DFT results

- ordered Pt<sub>2</sub>Ge<sub>1.5</sub>Si<sub>1.5</sub> (P-6m2), uniaxial [11-20] strain of +1%: PET-OMAD-S (machine-learned potential) average volume per atom 16.7 Å³ per atom
- Sr<sub>2</sub>TiZrO<sub>6</sub> (I4/m): SevenNet-l3i5 (machine-learned potential) average volume per atom 13.3 Å³ per atom
- alpha-quartz silicon dioxide: DFT (r2SCAN) (remark: doubtful) average volume per atom 12.7 Å³ per atom; vs experiment: volume = 12.58 Å³/atom (298 K, diffraction)
- sinoite (disilicon dinitride oxide), uniaxial [001] strain of +1%: PBEsol+D3 average volume per atom 12.0 Å³ per atom; vs experiment: unstrained Si2N2O (Cmc21): volume = 11.70 Å³/atom (diffraction)